DFT results

| crystal | symmetry | system | functional | remark | calculated band gap Eg [eV] | measured |
|---|---|---|---|---|---|---|
| BaZnF4 | Cmc2_1, orthorhombic | - | rev-vdW-DF2 | - | 4.66 | - |
| antiferroelectric orthorhombic PbHfO3 | - | - | r2SCAN0 | - | 4.92 | band gap = 3.4 eV (perovskite, optical measurement) |
| SeCl4 | C2/c | - | r²SCAN | - | 3.21 | - |
| rock-salt KBr | Fm-3m | - | r2SCAN+D4 | - | 5.10 | band gap = 7.4 eV |
| monoclinic CrCl3 | - | using the Hubbard-U-corrected r2SCAN-rVV10 structure | G0W0@r2SCAN+U with spin-orbit coupling | - | 4.33 | optical gap = 3.1 eV (monoclinic layered, optical transmission) |
| 3C-SiC | F-43m, cubic | - | HSEsol | - | 2.16 | band gap = 2.2 eV (3C, 298 K) |
| chalcopyrite CuGaSe2 | I-42d | - | vdW-DF2 | - | 0.00 | band gap = 1.67 eV (chalcopyrite) |
| chalcopyrite CuAlSe2 | I-42d | on the r2SCAN structure | DD-RSH-CAM with spin-orbit coupling | - | 2.97 | band gap = 2.67 eV (295 K) |
| tetragonal SrMoO4 | - | - | HSE06+D3 | - | 5.40 | - |
| KBH4 | P42/nmc | - | vdW-DF3-opt2 | - | 5.86 | - |
| tetragonal Na3SbS4 | - | - | MS2 | - | 2.49 | - |
| Tl2CeP2S7 | P2_1/c, monoclinic | - | r2SCAN+D3 | D3 may have made this false | 0.94 | - |
| KAg2PS4 | I-42m, tetragonal | based on the r2SCAN crystal structure | LC-ωPBE | - | 7.34 | optical gap = 2.92 eV (at an unstated temperature, from a Tauc plot) |
| Cd2SnO4 | Pbam | - | r2SCAN, corrected for spin-orbit coupling | - | 1.13 | - |
| spinel CoCr2O4 | - | - | PBE | - | 0.56 | band gap = 2.5 eV (single crystal, 10 K, optical conductivity onset from reflectivity) |
| InBr | Cmcm | - | r2SCAN0 | - | 2.49 | band gap = 2.13 eV (single crystal, 2 K, wavelength-modulated absorption) |
| pyrite-type MnTe2 | Pa-3, cubic | - | RPBE | - | 0.00 | - |
| TlHgCl3 | Pnma | - | optB86b-vdW | - | 2.42 | band gap = 2.74 eV (single crystal, 292 K, optical absorption edge) |
| Bi3(TeO6)(BO3) | P6_3, hexagonal | - | r2SCAN+rVV10, corrected for spin-orbit coupling | - | 2.85 | - |
| ZrGeTe4 | Cmc21 | on the r2SCAN+rVV10 structure | QSGW | - | 0.89 | optical gap = 0.5 eV (roughly, an indirect gap, at room temperature, from a Tauc plot, on bulk flakes) |
| PtSe2 | P-3m1, trigonal | - | HSE06 | it relaxed far from the starting structure | 1.47 | PtSe2 (1T, P-3m1): band gap = 0.62 eV (film, bilayer, scanning tunneling spectroscopy) |
| perovskite KCuF3 | I4/mcm, tetragonal | - | B3LYP | - | 4.34 | - |
| CsDyZnTe3 | Cmcm, orthorhombic | r2SCAN+rVV10 optimized structure | LC-ωPBE | 4f levels left out | 6.34 | band gap = 2.12 eV (orthorhombic, approximate) |
| YAG (Y3Al5O12) | Ia-3d, cubic | based on the r2SCAN crystal structure | G0W0@HSE06 | - | 7.83 | optical gap = 6.9 eV (295 K, host exciton peak) |
| skutterudite IrSb3 | - | - | r2SCAN+D3 | - | 0.42 | - |
| OsGe2 | C2/m, monoclinic | - | HSE06+D3 | - | 0.21 | - |
| 2D layered perovskite Cs3Sb2I9 | - | r2SCAN+rVV10 optimized structure | r2SCAN0 | - | 2.53 | band gap = 2.05 eV (layered perovskite) |
| zircon LuVO4 | - | based on the r2SCAN crystal structure | HISS | - | 5.18 | band gap = 3.79 eV (normal-incidence reflectance maximum) |
| SrGa2S4 | Fddd, orthorhombic | based on the r2SCAN crystal structure | an optimally tuned hybrid with spin-orbit coupling | - | 4.71 | band gap = 4.4 eV (orthorhombic) |
| rock-salt AgCl | Fm-3m | on the r2SCAN structure | mTASK | - | 2.88 | band gap = 3.25 eV (0 K, indirect) |
| m-LaVO4 | - | - | AM05 | - | 3.55 | band gap = 3.5 eV (monoclinic monazite, powder) |
| Mg2GeSe4 | Pnma | - | r2SCAN+rVV10 | - | 1.82 | band gap = 2.02 eV (orthorhombic, single crystal) |